Computed values

ordered SnS1.75Se0.25 (space group Cm, no. 8), under biaxial strain of -1.5% in the (100) plane; PBE+D3(BJ); volume: 22.5 Å³ per atom
BeSiN2 (space group P-6m2, no. 187); r2SCAN meta-GGA; density of states within about 0.2 eV of the Fermi level: 0.074 states/eV per atom
KNbSe3 (space group R3m, no. 160); GW (G0W0 from LDA); calculated band gap: 0.76 eV
Na3LiMn2O6 (space group P-31m); r2SCAN meta-GGA; largest spin moment on one atom: 2.920 μB
eta2-AlCu, under biaxial strain of +2% in the (001) plane; PET-OMAD-S (machine-learned potential); energy relative to the unstrained cell: 6.796 meV/atom; mean in-plane stress, positive in tension: 3.896 GPa
Sc2AlP3 (space group Immm, no. 71); r2SCAN+rVV10; calculated band gap: 0.00 eV
Ga6AlN7 (space group C2/m, no. 12), under biaxial strain of +1% in the (100) plane; r2SCAN meta-GGA; energy relative to the unstrained cell: 2.375 meV/atom; mean in-plane stress, positive in tension: 4.024 GPa
ordered MgSn0.5Si0.5O3 (space group R3, no. 146); SevenNet-0 (machine-learned potential); shear modulus (Hill average): 78.88 GPa; Young's modulus (Hill average): 202.9 GPa; elastic constant C11: 319.9 GPa; elastic constant C12: 137.2 GPa; elastic constant C13: 75.99 GPa; elastic constant C33: 237.5 GPa
TiW6 (space group Fmmm, no. 69); PET-OMAD-S (machine-learned potential) (remark: without LO-TO splitting); highest zone-center phonon: 244 cm⁻¹
BeCd2MgSe4 (space group Pmm2, no. 25); PET-OMat-S (machine-learned potential); bulk modulus: 49 GPa
alpha-quartz SiO2 (space group P3221); MACE-MPA-0 (machine-learned potential); energy relative to the Pccn structure: -7.84 meV/atom
B20 RuGe (space group P213); BLYP (remark: doubtful: the gap is so narrow that the bands may be crossed or inverted); calculated smallest direct gap: 0.076 eV; vs experiment: band gap 0.15 eV (B20 cubic, ceramic, electrical resistivity)
Li2Ag4O3 (space group P-3m1, no. 164), under 2 GPa; rSCAN; density of states within about 0.2 eV of the Fermi level: 0.439 states/eV per atom
Ga8PAs7 (space group Cm), +5.4% shear strain between [001] and [010]; DFT (PBE); mean distance to the nearest neighbour: 2.445 Å; shortest distance from As to its first shell of neighbours: 2.456 Å; longest distance from As to its first shell of neighbours: 2.516 Å
FeNiO2 (space group P4/mmm, no. 123), under biaxial strain of -2.25% in the (001) plane, other dimensions fixed; DFT (PBE); magnetic moment: 1.50 μB per atom
In2AlSb3 (space group Cc, no. 9); DFT (PBEsol); mean distance from the Sb site to its 4 nearest neighbours: 2.771 Å